When SnHfTe2S2 [P2/m] is calculated with HSE06, the calculated energy gap is 0.00 eV.
We ran PBEsol on a (110)-oriented surface of RbCsCl2 [P4/mmm] (film thickness 6.7 Å) and found that its calculated smallest direct gap is 4.609 eV.
We ran optB88-vdW on WGeSi [Cm] and found that its near-Fermi-level density of states (DOS, window half-width ≈ 0.4 eV) is 0.191 states/eV per atom.
We ran PBEsol on Zn4Cd2Se3Te3 [P3m1] and found that its formation energy per atom is -0.48 eV atom⁻¹.
When a (11-20)-oriented surface of Be4CdS3Se2 [R3m] (film thickness 5.4 Å) is calculated with PBEsol, the calculated smallest direct gap is 2.309 eV.
We ran PBE on Pd8PI [P-4] and found that its a is 5.303 angstrom and its c-axis lattice parameter is 5.893 angstrom.
We ran PBE on magnesium metagermanate [R32] and found that its a is 5.061 angstrom, its c-axis lattice parameter is 13.51 angstrom, its crystal density is 4.817 g/cm^3, its average nearest-neighbor distance is 1.953 angstrom and its average distance between Ge and its 6 nearest neighbours is 1.948 angstrom. In experiments on MgGeO3 (ilmenite, R-3), the density is 4.97 g/cm³.
We ran GFN1-xTB (tight binding) on the neutral Si_{Ge} defect (next to 1 Ge and 3 Si) in Ge3Si3C2 [P3m1] (32 atoms per supercell) and found that its near-Fermi-level density of states (DOS, window half-width ≈ 0.4 eV) is 0.194 states/eV per atom.
When the B_{C} defect (site 7 of 8) in SnSi7C8 [R3m] (with 12.5% boron) is calculated with PBEsol, the a is 3.146 angstrom, the c-axis lattice parameter is 63.08 angstrom, the average distance from the impurity site to the 4 nearest atoms is 2.003 angstrom and the per-atom volume change ΔV/V0 is 2.354 %.
We ran WC on the Ge_{Sb} defect in lithium zinc antimonide [Pmmn] (biaxial ε∥ = +0.5% on (100), 25% Ge) and found that its near-Fermi-level density of states (DOS, window half-width ≈ 0.4 eV) is 0.210 states/eV per atom.
When a (0001)-oriented surface of corundum-type indium oxide [R-3c] (film thickness 12.1 Å) is calculated with PBE, the surface energy γ is 1.06 J/m^2.
We ran HSEsol on a (0001)-oriented surface of trigonal tellurium [P3121] (film thickness 6.0 Å) and found that its calculated energy gap is 0.73 eV. Experiment gives bulk Te (P3121) a band gap of 0.34 eV (300 K).
When Zn4CdS5 [R3m] is calculated with PBEsol, the lowest q = 0 optical phonon frequency ν_opt (minus sign if imaginary) is 38.68 cm⁻¹.
When Zn6Se2STe3 [P31m] is calculated with PET-MAD-S 1.6 (machine-learned potential), the formation energy per atom is -0.71 eV atom⁻¹.
When SnSi4Ge5 [Cm] is calculated with vdW-DF2, the near-Fermi-level density of states (DOS, window half-width ≈ 0.4 eV) is 0.050 states/eV per atom.
We ran SevenNet-0 (machine-learned potential) on chalcopyrite CuInSe2 [I-42d] and found that its V/N is 25.4 Å^3/atom. Measurements on it find a volume of 24.30 Å³/atom (293 K, diffraction).